Computed values

- Li2HfO3 (space group C2/m), +3% biaxial strain in the (001) plane: HSE06@PBE theoretical minimum direct band gap 6.535 eV
- hexagonal Ni₃Cu (space group P6̄m2, #187): PET-OMat-S (machine-learned potential) average volume per atom 11.0 Å^3/atom
- hexagonal ZrS (space group P6₃/mmc, #194): GGA-PBEsol (remark: doubtful) electronic DOS in a window of about ±0.2 eV centered on the Fermi energy 0.360 states/eV per atom, Fermi velocity averaged over the Fermi surface 4.451 10⁵ m/s
- rhombohedral Pt₃Zn₃Ge₂ (space group R3m, #160): GGA-PBEsol average volume per atom 16.2 Å^3/atom
- zinc-blende InAs (space group F4̄3m, #216), biaxially strained by -4.5% in the (001) plane, cell otherwise fixed: GGA-PBEsol (remark: without LO-TO splitting) highest phonon wavenumber at q = 0 (without LO–TO splitting) 238 1/cm [lab value: unstrained InAs (F-43m): highest zone-centre phonon 217 cm⁻¹ (at room temperature, by Raman scattering)]
- monoclinic ordered Zr₀.₅Ti₀.₅Si₂ (space group C2/m, #12), under biaxial strain of +0.8% in the (100) plane: GGA-PBEsol average volume per atom 15.3 Å^3/atom
- PbZn3Se2Te2 (space group Pm): MACE-MPA-0 (machine-learned potential) (remark: without LO-TO splitting) highest phonon wavenumber at q = 0 (without LO–TO splitting) 197 1/cm
- orthorhombic PtPdSn₈ (space group C222, #21): PET-OMat-S (machine-learned potential) (remark: without LO-TO splitting) highest phonon wavenumber at q = 0 (without LO–TO splitting) 151 1/cm
- BaSrPt2As2 (space group P-3m1), -3% uniaxial strain along [11-20]: GGA-PBEsol electronic DOS in a window of about ±0.2 eV centered on the Fermi energy 0.625 states/eV per atom, energy relative to the unstrained structure 7.053 meV atom⁻¹, stress along the uniaxial loading direction (positive for tension) -2.855 GPa
- rhombohedral InF₃ (space group R3̄c, #167): r²SCAN static εr 6.1
- monoclinic BaS₂ (space group C2/c, #15), sheared by +2.25% between the [100] and [010] axes: HSE theoretical minimum direct band gap 2.579 eV
- tetragonal La₂ScTiO₆ (space group P4/mmm, #123), P = 4 GPa: PET-OMat-S (machine-learned potential) average volume per atom 12.7 Å^3/atom
- wurtzite CdS (space group P6₃mc, #186), biaxially strained by +1.5% in the (0001) plane, cell otherwise fixed: PET-OMat-S (machine-learned potential) energy relative to the unstrained structure 4.305 meV atom⁻¹, mean in-plane stress (negative in compression) 1.710 GPa
- monoclinic InGaO₃, under biaxial strain of +3% in the (010) plane: HSE06@PBE theoretical electronic band gap 3.05 eV [lab value: unstrained InGaO3 (β-Ga2O3 type, C2/m): band gap 3.3 eV (approximate)]
- monoclinic ordered Zr₀.₄Ti₀.₆N (space group C2/m, #12), ε_[001] = +2%, uniaxial: PET-OMAD-S (machine-learned potential) average volume per atom 10.4 Å^3/atom
- rhombohedral In₂AlGaO₆ (space group R3, #146), P = 9 GPa: MACE-MPA-0 (machine-learned potential) average volume per atom 10.5 Å^3/atom